DFT results

We ran PBEsol on Heusler Co2MnSi (-2.4% biaxial strain parallel to (001)) and found that its magnetic moment is 1.25 μB/atom. As measured, unstrained Co2MnSi (Heusler L2_1, Fm-3m) has a saturation moment per atom of 1.25 μB (low temperature magnetometry). We ran PBEsol on Br3IK2Mg (Immm) (under 1.5 GPa pressure) and found that its volume is 32.7 Å³/atom. We ran rev-vdW-DF2 on ordered W0.5Mo0.5S0.25Se1.75 (P3m1) and found that its calculated smallest direct gap is 0.766 eV. When Cu2Mo5 (C2/m) is calculated with optB88-vdW, the density of states within about 0.2 eV of the Fermi level is 0.739 states/eV per atom. We ran HSE06 on Br2GeI2Rb2 (I4/mmm) (+1% biaxial strain parallel to (001)) and found that its lattice constant a is 5.591 Å, its lattice constant c is 18.40 Å, its density is 3.793 g/cm³, its mean distance to the nearest neighbour is 3.119 Å, its shortest distance from Ge to its first shell of neighbours is 2.796 Å and its longest distance from Ge to its first shell of neighbours is 3.001 Å. We ran GAM on CaO6Y2Zr (R3) and found that its volume is 14.5 Å³/atom. When AgNi4Se8 (F-43m) (ε_[111] = +0.8%, uniaxial) is calculated with r²SCAN, the lattice constant a is 10.18 Å, the density is 6.129 g/cm³, the mean distance to the nearest neighbour is 2.406 Å, the shortest distance from Ag to its first shell of neighbours is 2.501 Å, the longest distance from Ag to its first shell of neighbours is 2.506 Å and the mean transverse strain is -0.272 %. We ran WC+SOC on In3Rh2Ru (I4/mmm) and found that its density of states within about 0.4 eV of the Fermi level is 0.352 states/eV per atom.